Crystal & Symmetry & Case & experiment & Functional & Remark & Result \\
\hline
Cd$_{2}$HgSe$_{2}$Te & Cm & - & - & PET-OMat-S (machine-learned potential) & without LO-TO splitting & maximum zone-center phonon frequency (no LO-TO splitting) 171 1/cm \\
RhNi$_{3}$Se$_{8}$ & P-3m1 & - & - & rVV10 & - & heat of formation -0.29 eV/atom \\
MgHfPtPd & F-43m & (110)-oriented surface, 9.1 Å thick film & - & PBEsol & doubtful & average DOS within approximately ±0.2 eV of the Fermi level 0.630 states/eV per atom \\
BaTi$_{4}$O$_{6}$ & P4/mmm & neutral vacancy on the oxygen sublattice (6-fold site), 33-atom supercell & - & PBEsol & - & average DOS within approximately ±0.4 eV of the Fermi level 0.449 states/eV per atom \\
IrSb & P63/mmc & - & - & r2SCAN & - & mean atomic volume 19.5 Å³ per atom \\
Cs$_{2}$KI$_{3}$ & P-3m1 & (10-10)-oriented surface, 13.6 Å thick film & - & HSE12 & - & calculated bandgap 4.25 eV \\
ordered In$_{0.8}$Ga$_{0.2}$P & I-4 & (100)-oriented surface, 18.3 Å thick film & - & optB88-vdW & doubtful: it includes the strain energy of another functional's geometry & surface energy γ 0.96 J m-2 \\
Mg5Rh6Sn & Cmmm & (010) surface, 6.6 Å film & - & r2SCAN & - & average nearest-neighbor distance 2.646 Å; film thickness (nucleus to nucleus) 4.643 Å; shortest interatomic distance 2.595 Å \\
1T-TiS$_{2}$ & - & cadmium-on-titanium substitution, on 1 of 9 sublattice sites & - & r2SCAN+D3(BJ) & - & substitution energy E$_{sub}$ 5.27 eV \\
Pb$_{4}$SnSe$_{5}$ & C2/m & (100)-oriented surface, 6.2 Å thick film & - & HSE12 & - & calculated minimum direct band gap 1.180 eV \\
CuSiO$_{3}$ & Pmma & cadmium-on-copper substitution, on 1 of 8 sublattice sites & - & r2SCAN+rVV10 & not the ground state & calculated HOMO-LUMO gap 1.462 eV \\
CoCu$_{3}$ & C2/m & (010)-oriented surface, 3.7 Å thick film & - & r2SCAN & - & surface energy γ 1.96 J m-2 \\
MoCr$_{8}$ & I4/mmm & (101)-oriented surface, 5.4 Å thick film & - & r2SCAN & - & calculated bandgap 0.00 eV \\
SC16 GaAs & Pa-3 & molybdenum-on-gallium substitution, on 1 of 16 sublattice sites & - & AM05 & doubtful: the moment doesn't fit the electron count, so bands are partly filled on this k-mesh & total spin moment m$_{s}$ of the cell 1.116 μ_B; maximum local spin moment 0.987 μ_B \\
KRhTe$_{2}$ & R3m & (11-20)-oriented surface, 8.2 Å thick film & - & PBEsol & - & conduction band minimum below the vacuum level 3.44 eV \\
L10 CoPt & P4/mmm & - & ordered moment 1.7 μB (for Co, on a powder) & LDA & - & average DOS within approximately ±0.4 eV of the Fermi level 1.298 states/eV per atom; degree of spin polarisation around E$_{F}$ -50.26 %; maximum local spin moment 1.780 μ_B \\